Simulation summary

We ran DFT (r2SCAN) on EuGa in C2/m and found that its permittivity at 633 nm (ε1) is -1.9 and its permittivity at 633 nm (ε2) is 19.
When Rb2NdPuO6 in Fm-3m is calculated with DFT (r2SCAN), the volume is 16.7 Å³/atom.
We ran r²SCAN+rVV10 on CaAg2GeSe4 in I222 and found that its nearest neighbours (Ge–Se) is 2.36 Å, its nearest neighbours (Ag–Se) is 2.59 Å and its nearest neighbours (Ca–Se) is 3.02 Å.
When Mg2Be3(PO4)3(OH)·6H2O in P63 is calculated with DFT (r2SCAN), the elastic constant (C11) is 121 GPa, the elastic constant (C12) is 42.8 GPa, the elastic constant (C13) is 22.9 GPa, the elastic constant (C33) is 129 GPa and the elastic constant (C44) is 33.2 GPa.
When Y2Mg3Pd4 in P-3m1 is calculated with DFT (r2SCAN), the reflectance (450 nm) is 37 %, the reflectance (550 nm) is 52 %, the reflectance (633 nm) is 58 % and the reflectance (650 nm) is 61 %.
When HoAs in Fm-3m is calculated with DFT (r2SCAN), the states at the Fermi level per eV per atom of its element (Ho 5d) is 0.085, the states at the Fermi level per eV per atom of its element (As 4s) is 0.00 and the states at the Fermi level per eV per atom of its element (As 4p) is 0.075.
We ran r²SCAN+U on SrLa2Mn2O7 in I4/mmm and found that its net moment is 0.67 μB/atom.
When KHC3O2 in P2_1/c is calculated with DFT (r2SCAN), the electron mass (at 8° from [101]) is 5.2 m_e and the electron mass (at 22° from a) is 12 m_e.
We ran DFT (r2SCAN) on CaNiGa3 in I4mm and found that its permittivity at 633 nm (ε1) is -11 and its permittivity at 633 nm (ε2) is 15.
When FeCo2Ir in Fm-3m is calculated with DFT (r2SCAN), the plasma frequency is 6.63 eV, the rms Fermi velocity is 5.01 ×10⁵ m/s, the resistivity times mean free path is 6.69 ×10⁻¹⁶ Ω m² and the spin polarisation of current is 21 %.
We ran DFT (r2SCAN) on Ni5Ga2Si in I4/mmm and found that its colour CIELAB (L*) is 80, its colour CIELAB (a*) is 1, its colour CIELAB (b*) is 9 and its colour CIELAB (C*) is 9.
We ran r²SCAN+rVV10 on C10H16O4 in P-1 and found that its elastic constant (C11) is 36.1 GPa, its elastic constant (C12) is 11.1 GPa, its elastic constant (C13) is 11.7 GPa, its elastic constant (C22) is 26.2 GPa, its elastic constant (C23) is 9.3 GPa and its elastic constant (C33) is 23.8 GPa.
We ran DFT (r2SCAN) on Ho3Ru4Si12 in Cmce and found that its nearest neighbours (Ru–Si) is 2.31 Å and its nearest neighbours (Ho–Si) is 2.96 Å.
When ZnSb in P-1 is calculated with r²SCAN+rVV10, the volume is 25.7 Å³/atom. Experimentally, ZnSb (Pbca) has a volume of 24.41 Å³/atom (diffraction).
When CsHgF5 in Imma is calculated with DFT (r2SCAN), the magnetisation is 0.015 T and the spin polarisation at Fermi level is 2 %.
When V3O5F in P-1 is calculated with r²SCAN+U, the net moment is 0.00 μB/atom.